With r²SCAN, we obtain for rhombohedral aluminium carbide (+1.2% strain applied along the [11-20] axis) (remark: without LO-TO splitting) a top optical phonon of 887 cm⁻¹. In the lab, unstrained Al4C3 (R-3m) shows a highest zone-centre phonon of 864.4 cm⁻¹ (powder, Raman).
Calculations on HfTiMoAg (space group #99) with HSE06 (remark: without LO-TO splitting) yield a top optical phonon of 289 cm⁻¹.